- L12 LaTl₃ (Pm-3m): WC V/N 28 Å³/atom
- Sr3ZrTi2O9 (Cmmm): LDA V/N 12 Å³/atom
- Zn₂SnGeN₄ (Pc), -1% uniaxial strain parallel to [100]: PBEsol V/N 12 Å³/atom
- In2ScLaO6 (P-6m2): r2SCAN V/N 15 Å³/atom
- rhombohedral perovskite LaCrO₃, -0.75% uniaxial strain parallel to [0001]: PBEsol V/N 11 Å³/atom [experiment: unstrained LaCrO3 (R-3c): volume = 11.79 Å³/atom (diffraction)]
- NaAuCl2 (Amm2): PBEsol V/N 22 Å³/atom
- Sc₂TaVO₈ (I-4), under biaxial strain of +3% in the (001) plane: PBEsol V/N 11 Å³/atom
- MnZrO₃ (R-3): rigid-ion Morse (force field) V/N 13 Å³/atom
- VW₃ (Cmmm): PET-MAD-S 1.6 (machine-learned potential) V/N 15 Å³/atom
- Ag₂IBr (Imma): GFN1-xTB (tight binding) V/N 27 Å³/atom
- BaSc₂Si₂O₈ (P-3c1): rigid-ion Morse (force field) (remark: doubtful: it relaxed to a cell whose proportions differ from the given one's by over 8%) V/N 17 Å³/atom
- MgZnO2 (Pmc21): PET-OMat-S (machine-learned potential) V/N 12 Å³/atom